DFT results

* InSbSTe2 (R3m), two-dimensional structure, 3-layer slab: PBEsol+D3 (remark: doubtful) ionization energy 5.20 eV
* Sr2ZrTiO6 (I4/m): GGA-PBE (remark: doubtful: it includes the strain energy of another functional's geometry) formation energy per atom -3.21 eV per atom
* w-indium nitride, (11-20)-oriented surface, 5.4 Å thick: r²SCAN electron affinity χ 4.75 eV [experiment: InN (P63mc): electron affinity 5.8 eV (approximate)]
* ordered Sb2Se1.5Te1.5, P substituting for Te (site 3 of 3) in a sheet, on 1 of 6 sublattice sites: TPSS (remark: doubtful) net spin magnetisation per cell 0.333 μ_B, maximum site-projected spin moment 0.027 μ_B
* Cs2Pb2BrCl5 (I4/mmm): GGA-PBEsol volumetric mass density 4.295 g/cm^3, average nearest-neighbor distance ⟨dNN⟩ 3.053 Å, length of lattice vector a 7.937 Å, lattice parameter c 11.51 Å, mean separation ⟨d⟩ between bromine and its 2 closest neighbors 2.939 Å, mean separation ⟨d⟩ between chlorine and its 2 closest neighbors 2.808 Å
* TaWSe4 (P-6m2), P substituting for Se (next to 3 W), +0.5% biaxial strain in the (0001) plane, 1/16 doping: GGA-PBE (remark: doubtful) electronic density of states near the Fermi level (within about 0.4 eV) 0.447 states/eV per atom
* ScAlN2 (P4/mmm), (110) surface, 4.3 Å film: GGA-PBE ionization energy 3.55 eV
* Ni6CuAg2In3 (P-6m2): PET-OMat-S (machine-learned potential) bulk elastic modulus 108 GPa
* wurtzite zinc selenide, (10-10)-oriented surface, 13.8 Å thick: PBE+D3(BJ) ionization energy 5.61 eV [experiment: ZnSe (F-43m): ionisation energy 6.82 eV (vacuum-cleaved surface)]
* BiSb3TeSe5, sheet: GGA-PBEsol formation energy per atom -0.22 eV per atom
* rock salt lithium chloride (Fm-3m): GGA-PBE computed bandgap 6.45 eV [experiment: band gap 9.4 eV (rock salt, mostly low-temperature values)]
* ordered Mg0.5Zn0.5O (R3m), neutral Mg vacancy defect, 28-atom simulation cell, with respect to the elemental phases: GGA-PBEsol E_f 8.84 eV
* Zr3PtS4Te4 (Pm), Cl substituting for S (site 1 of 4), on 1 of 8 sublattice sites: MACE-MPA-0 (machine-learned potential) (remark: doubtful: it includes the strain energy of another functional's geometry) substitutional energy -0.65 eV
* anhydrite (CaSO4) (Cmcm), neutral O vacancy (site 2 of 2), 36-atom cell: GGA-PBEsol computed widest DOS gap near the Fermi level EF 5.304 eV, computed HOMO-LUMO gap 5.304 eV
* NaBaPbReO6 (F-43m): WC computed bandgap 1.96 eV
* CaSn (Cmcm), (010)-oriented surface, 5.7 Å thick: DFT-LDA (remark: doubtful: it includes the strain energy of another functional's geometry) specific surface energy 0.52 J m⁻²
* thenardite (sodium sulphate), Pt substituting for Na, on 1 of 8 sublattice sites: GGA-PBEsol net spin magnetisation per cell 0.999 μ_B, maximum site-projected spin moment 0.733 μ_B
* B4N3P (R-3m), sheet, 3 layers: DFT-LDA cleaving energy 0.18 J m⁻²
* ordered Zr0.5Ti0.5O2 (I-4m2), (100)-oriented surface, 7.8 Å thick: BLYP (remark: doubtful: it includes the strain energy of another functional's geometry) specific surface energy 0.48 J m⁻²
* In4AlGaAs6 (Cm): r²SCAN formation energy per atom -0.43 eV per atom
* α-cristobalite silica: GGA-PBEsol average volume per atom 14.7 Å3/atom [experiment: volume 14.36 Å³/atom (301 K, diffraction)]
* TaWMo2 (Fm-3m), (110)-oriented surface, 6.7 Å thick: r2SCAN+SOC work function φ 4.73 eV
* WSSe (R3m), sheet, 3 layers: PBE+D3(BJ) (remark: doubtful) electron affinity χ 5.06 eV
* thortveitite-type yttrium pyrosilicate, (110)-oriented surface, 5.4 Å thick: GGA-PBEsol (remark: doubtful: it includes the strain energy of another functional's geometry) specific surface energy 1.15 J m⁻²
* VMn2AlO6 (R3): GGA-PBE (remark: not the ground state) average volume per atom 10.0 Å3/atom
* HfZr2N3 (P-6m2), W substituting for Hf, doped with 25% tungsten: GGA-PBEsol length of lattice vector a 3.124 Å, lattice parameter c 16.32 Å, average bond length at the dopant site (6 nearest neighbors) 2.196 Å, atomic volume change ΔΩ/Ω0 -1.277 %
* ilmenite magnesium metastannate, (11-20)-oriented surface, 10.6 Å thick: GGA-PBEsol average nearest-neighbor distance ⟨dNN⟩ 2.015 Å, height difference between the highest and lowest nuclei in the film 10.02 Å, shortest interatomic distance d_min 1.912 Å
* HfMoN2 (P-6m2), (11-20)-oriented surface, 5.4 Å thick: GGA-PBEsol electronic density of states near the Fermi level (within about 0.2 eV) 0.239 states/eV per atom
* MoNbS4 (P-6m2), neutral Nb-on-Mo antisite defect, biaxially strained by -1.2% in the (0001) plane, cell of 24 atoms: GFN1-xTB (tight binding) electronic density of states near the Fermi level (within about 0.4 eV) 0.687 states/eV per atom
* Ta2WCN2 (Amm2): PET-OMAD-S (machine-learned potential) G_VRH 182.5 GPa, aggregate Young's modulus Y (VRH) 458.6 GPa, Poisson's ratio νH in the Hill approximation 0.257, polycrystalline longitudinal elastic wave velocity vl 6.219 km s⁻¹, transverse sound velocity vt of the polycrystalline aggregate 3.559 km s⁻¹, Debye temperature (elastic) 525.3 K
* hcp copper, (0001)-oriented surface, 6.2 Å thick: r²SCAN specific surface energy 1.59 J m⁻² [experiment: Cu (Fm-3m): mean surface energy 1.67 J/m² (near melting point)]
* Hf3Zr4C2N5 (I4mm), O substituting for N (next to 1 Hf and 5 Zr), doped with 20% oxygen: GGA-PBEsol length of lattice vector a 3.222 Å, lattice parameter c 31.99 Å, average bond length at the dopant site (6 nearest neighbors) 2.298 Å, atomic volume change ΔΩ/Ω0 -0.053 %